Calculated properties

NiFeMn (space group I4mm) (ε_biax = +0.75% in the (001) plane) was studied in MEAM (force field), where its average volume per atom equals 12 Å3/atom.

Within rSCAN, Pt2NbZr (space group Amm2) is found to have a mean density of states in a window of roughly ±0.2 eV centred on EF of 0.542 states/eV per atom and an average Fermi velocity of 3.964 10⁵ m/s.

Within GGA-PBEsol, KO3Br (space group R3m) is found to have a density of 3.330 g/cm3, a mean nearest-neighbour (NN) spacing of 1.918 angstrom, a lattice parameter a of 5.918 angstrom, a cell parameter along the c axis of 8.238 angstrom and a mean distance d_avg of the 12 nearest atoms from the K site of 3.138 angstrom. In experiments on it, the density is 3.27 g/cm³ (hexagonal, 298 K) and a = 6.02, c = 8.16 Å (G0_7 type).

Li2Fe2PAs (space group P4mm) (+1% biaxial strain in the (110) plane) was studied in GGA-PBEsol, where its out-of-plane strain ε⊥ for the (110) orientation equals -0.363 %.

LaPb3 (space group Pm-3m) was studied in MACE-MPA-0 (machine-learned potential), where its Hill-averaged shear modulus GH equals 19.54 GPa, its Young's modulus (Voigt–Reuss–Hill average) equals 51.86 GPa, its elastic stiffness constant C11 equals 66.75 GPa, its elastic stiffness constant C12 equals 41.49 GPa, its elastic stiffness constant C44 equals 26.18 GPa and its Hill-averaged Poisson ratio equals 0.327.

Within DFT-LDA, Pd2CaAs2 (space group I4/mmm) (ε_biax = -4.5% in the (001) plane) is found to have a lowest zone-center optical phonon frequency (negative if imaginary) of 64.48 cm^-1.

Within GGA-PBEsol, CaCu5-type LaCo5 (space group P6/mmm) (+2.4% biaxial strain in the (11-20) plane) is found to have a mean density of states in a window of roughly ±0.2 eV centred on EF of 1.546 states/eV per atom, a spin polarization P close to the Fermi level of -79.26 %, a max. atomic spin moment ms of 1.487 Bohr magnetons, an elastic strain energy of 7.013 meV atom⁻¹ and an average in-plane stress (tensile positive) of 3.618 GPa. As measured, unstrained LaCo5 (P6/mmm) has an ordered moment of 1.76 μB (for Co, 293 K, time-of-flight neutron powder diffraction).

ZnCd3Mg2Te6 (space group C222) (+1% strain applied along the [100] axis) was studied in PET-OMAD-S (machine-learned potential), where its elastic strain energy equals 0.246 meV atom⁻¹ and its uniaxial tensile stress (negative in compression) equals 0.246 GPa.

Within GGA-PBEsol, NbVO5 (space group Cm) is found to have a static k value of 45.

Within MACE-MPA-0 (machine-learned potential), Ti4C3N (space group R-3m) is found to have an average volume per atom of 10 Å3/atom.

Al2NiRu (space group P4/mmm) (ε_biax = +1.6% in the (001) plane) was studied in GGA-PBE, where its lowest zone-center optical phonon frequency (negative if imaginary) equals 149.4 cm^-1.

Within GGA-PBEsol, a 2D sheet of W2SSe3 (uniaxial ΔL/L0 = -0.8% along the in-plane direction orthogonal to a shortest lattice vector) (remark: doubtful) is found to have an electron affinity χ of 3.7 eV.

Within MACE-MPA-0 (machine-learned potential), SnGe2Se3 (space group P-3m1) (+0.5% biaxial strain in the (0001) plane) is found to have an elastic strain energy of 0.239 meV atom⁻¹ and an average in-plane stress (tensile positive) of 0.316 GPa.

Within r²SCAN, Rh2Th (space group P63/mmc) (external pressure of 6 GPa) is found to have a mean density of states in a window of roughly ±0.2 eV centred on EF of 0.241 states/eV per atom.

Within RPBE, MoWN2 (space group P-6m2) (using the TaMoN2 cell parameters) is found to have a mean density of states in a window of roughly ±0.2 eV centred on EF of 0.601 states/eV per atom.

Within revPBE, PtNiF6 (space group R-3) is found to have a max. atomic spin moment ms of 1.638 Bohr magnetons.

hexagonal zinc monosulfide (-3% strain applied along the [11-20] axis) was studied in GGA-PBEsol, where its static k value equals 9. Experiment gives unstrained ZnS (β, F-43m) a static permittivity of 8.3.

Within GGA-PBE, MoVSe2 (space group P-3m1) (remark: doubtful) is found to have a ΔHf of -0.2 eV/atom.

Within PET-OMAD-S (machine-learned potential), Al6CuRu5 (space group Cmmm) (-2.4% strain applied along the [001] axis) is found to have an elastic strain energy of 4.971 meV atom⁻¹ and a uniaxial tensile stress (negative in compression) of -5.172 GPa.

TiGeSiO6 (space group P2) (-2% strain applied along the [010] axis) was studied in PET-OMAD-S (machine-learned potential), where its elastic strain energy equals 1.137 meV atom⁻¹ and its uniaxial tensile stress (negative in compression) equals -1.075 GPa.

TiMoN2 (space group P3m1) was studied in GGA-PBE, where its lattice parameter a equals 2.876 angstrom, its cell parameter along the c axis equals 11.12 angstrom, its density equals 7.167 g/cm3, its mean nearest-neighbour (NN) spacing equals 2.146 angstrom, its minimum first-shell distance around Ti equals 2.122 angstrom and its longest center-to-vertex distance in the Ti coordination polyhedron equals 2.178 angstrom.

CdPbSe2 (space group R-3m) was studied in LDA (VWN), where its calculated energy band gap equals 0.3 eV.

TiSiC2 (space group R3m) (-2% uniaxial strain along [0001]) was studied in PET-OMat-S (machine-learned potential) (remark: without LO-TO splitting), where its ω_max(Γ) equals 750 cm^-1.

Within HSE, a 2D sheet of yttrium oxide bromide is found to have a valence band maximum below the vacuum level of 8.1 eV.